Computed values

rhombohedral VTa₂WC₃ [R3m]; DFT-HSE06; calculated band gap 0.00 eV
tetragonal Ag₂LiSbS₄ [I-4]; DD-r2SCANH; calculated band gap 2.31 eV
Lu2Si2O7 [C2/m], +1.5% biaxial strain in the (100) plane; DD-RSH-CAM+SOC; calculated band gap 8.67 eV [experimental value: unstrained Lu2Si2O7 (C2/m): optical gap = 7.15 eV (10 K, exciton peak in synchrotron VUV luminescence excitation)]
tetragonal Zn₃Pd₂Sc [P4mm]; rVV10; calculated band gap 0.00 eV
orthorhombic SrO₂ (strontium peroxide) [Pna2₁], lattice fixed to that of CaO₂; DFT-r2SCAN; calculated band gap 4.47 eV
orthorhombic PtSr₂O₄ [Imma]; DFT-HSE06; calculated band gap 2.62 eV
orthorhombic HfYB₄ [Immm]; HISS; calculated band gap 0.00 eV
trigonal KCs₂Br₃ [P-3m1]; evGW@r2SCAN; calculated band gap 7.70 eV
La2Ag3Si [Pmm2]; DFT-HSE06; calculated band gap 0.00 eV
ScInS3 [P21/m]; r2SCAN+D3(BJ); calculated band gap 2.05 eV
rhombohedral CaSiF₆ (calcium hexafluorosilicate) [R-3]; DFT-PBEsol; calculated band gap 7.65 eV
tetragonal Ag₄Ni [I4/m]; DFT-HSE06; calculated band gap 0.00 eV
GeSi7 [Pmm2], +3% uniaxial strain along [001], other dimensions held; GLLB-SC; calculated band gap 0.79 eV
orthorhombic Ti₂Mg₂SrO₇ [Imm2], under an applied pressure of 4 GPa; DFT-HSE06; calculated band gap 3.78 eV
orthorhombic AlB₂P₂As [Imm2], under an applied pressure of 7.5 GPa; DFT-HSE06; calculated band gap 0.80 eV
trigonal AlLaSi₂ [P-3m1]; HISS; calculated band gap 0.00 eV